brannerite-type V2ZnO6 | r²SCAN | theoretical bandgap: 2.62 eV; vs measured: band gap 2.09 eV (powder, diffuse reflectance)
Ta7W5 [Cmmm], (130) surface | r²SCAN | surface energy per unit area: 2.98 J/m^2
Cd3ZnS4 [P-43m] | Boltzmann equation in r2SCAN | relative coherence contribution to the lattice thermal conductivity at 300 K (BTE, r2SCAN): 1.36 % | highest-to-lowest directional ratio of lattice thermal conductivity κl at 300 K obtained by solving the BTE with r2SCAN force constants: 1.00 | lattice thermal conductivity along the least conductive direction at 300 K (BTE, r2SCAN): 10.59 W/m-K | mean phonon Γ/ω (r2SCAN, 300 K): 0.8 % | average lattice thermal conductivity at 300 K from the Boltzmann transport equation with r2SCAN: 10.59 W/m-K
Zn3Rb2SiAs4 [C222] | derived from AMSET without the carriers' screening of phonons (r2SCAN's bands fitted to HSE06's, with spin-orbit coupling), and from the phonons' Boltzmann equation (r2SCAN+rVV10) | ZT_max (n-type, T = 600 K, κph scaled from 300 K): 0.372
Cu2HgSiSeS3 [Cm], (001) surface | r²SCAN (remark: may be polar) | surface energy per unit area: 0.86 J/m^2
(210) zinc-blende Ge0.5Si0.5 surface | r²SCAN | VBM depth below vacuum: 4.83 eV
Sb3TeSe3 [I-43m] | r2SCAN+rVV10 | incompressibility: 32 GPa
Zr3P [P4_2/n] | r²SCAN | G: 69 GPa | modulus of elasticity: 176 GPa
Ti3SiO [Cmcm] | a learned potential, quasi-harmonic to first order, on a structure that the potential relaxed and DFT didn't | MLIP-predicted CLTE at T = 300 K, averaged over the three axes: 8.1 ppm/°C | linear thermal expansivity α averaged over 300–1000 K with a machine-learned force field: 9.4 ppm/°C | mean Grüneisen constant at 300 K using a machine-learned force field: 1.61 | thermal pressure coefficient at 300 K from a machine-learning potential: 4.24 MPa/K | a-axis CTE at 300 K (MLIP): 8.6 ppm/°C | MLIP-predicted axial thermal expansion coefficient αb at 300 K: 8.8 ppm/°C
Co5Ti3 [Cmmm] | r²SCAN | average volume per atom: 12.6 Å^3/atom
NiAs-type ScTe | Meep, on r2SCAN | extinction ratio of the wire-grid polariser at a wavelength of 365 nm: 16.4 dB | wire grid polarizer transmission (365 nm): 71 %
rhombohedral SnTe | Slack's formula on r2SCAN+rVV10's elastic constants | phonon thermal conductivity at T = 300 K (Slack model): 9.4 W/m-K; vs measured: SnTe (Fm-3m): thermal conductivity 9.1 W/(m K) (300 K)
Y4AsSe3 [I4/mmm] | r²SCAN | total magnetic moment per atom: 0.00 μ_B/atom
LiMgAlMo3O12 [P-1] | r2SCAN with independent particles and HSE06's gap, where absorption reaches 1 per μm | optical absorption edge taken at α = 1 μm⁻¹: 5.39 eV
Lu2TeS2 [Immm] | strained cells' levels (r2SCAN, without spin-orbit coupling) | hole deformation potential Ξh: 3.3 eV
Ge2ON2 [Cmc2_1] | r²SCAN | density ρ: 4.55 g cm⁻³ | decomposition energy (negative if stable): 4 meV/atom | cohesive energy (E_coh): 4.69 eV per atom
(001) Gd2O2Te surface [I4/mmm] | r²SCAN (remark: may be polar) | surface energy per unit area: 1.57 J/m^2
Pb2Ni3S2 [R-3m] | r²SCAN | E_form: -0.38 eV per atom
Ru2TmBa3O9 [P6_3/mmc] | r²SCAN | average volume per atom: 14.3 Å^3/atom; vs measured: volume 14.37 Å³/atom (diffraction)
In3LiSb2Te2 [P-4m2] | r2SCAN+rVV10 | total magnetic moment per atom: 0.00 μ_B/atom
Ag2HgSnSe2S2 [C2] | r2SCANh | theoretical bandgap: 0.67 eV
Ta2Bi2CaO9 [I4/mmm] | HSE | theoretical minimum direct energy gap: 4.06 eV | density ρ: 8.62 g cm⁻³ | decomposition energy (negative if stable): 55 meV/atom
ZnSrOTe [P6_3mc] | r²SCAN | Debye velocity vD: 2.52 km s⁻¹ | longitudinal sound velocity along the fastest direction: 4.40 km s⁻¹ | speed of the slowest acoustic mode in its slowest direction: 2.14 km s⁻¹ | polycrystalline acoustic impedance: 21.5 MRayl | Cahill minimum thermal conductivity κ_min at 300 K: 0.56 W/m-K
Ti6ON2 [Pnnm], spin-orbit: if heavy | isotropic Eliashberg theory in r2SCAN | isotropic Eliashberg Tc: 0.0 K
Ga2PbO4 [Ama2] | HSE06 with spin-orbit coupling | electron density-of-states effective mass on the n side: 1.98 m_0 | theoretical minimum direct gap minus fundamental gap: 0.05 eV
TiZrPb2O6 [P4mm] | r2SCANh (remark: without LO-TO splitting) | highest optical phonon frequency at Γ: 783 cm⁻¹
AlZn3Nb2 [R-3m] | r²SCAN | incompressibility: 156 GPa
Al4Zn [R-3m] | phonons alone in r2SCAN, at 300 K | electron λ_mfp (300 K, r2SCAN): 19.5 nm
(010) BiSnLa surface [Cmcm] | r2SCAN+rVV10 | surface energy per unit area: 1.03 J/m^2
Zn3LuP3 [P6_3/mmc] | HSE | E_form: -0.70 eV per atom
CuIn2AsTe2 [I-4m2] | Boltzmann equation in r2SCAN+rVV10 | relative coherence contribution to the lattice thermal conductivity at 300 K (BTE, r2SCAN): 1.00 % | highest-to-lowest directional ratio of lattice thermal conductivity κl at 300 K obtained by solving the BTE with r2SCAN force constants: 1.50 | lattice thermal conductivity along the least conductive direction at 300 K (BTE, r2SCAN): 6.48 W/m-K | mean phonon Γ/ω at 300 K (r2SCAN BTE): 1.40 % | average lattice thermal conductivity at 300 K (r2SCAN+rVV10): 8.7 W/m-K
Hf6CN2 [P-31m] | r²SCAN | theoretical bandgap: 0.00 eV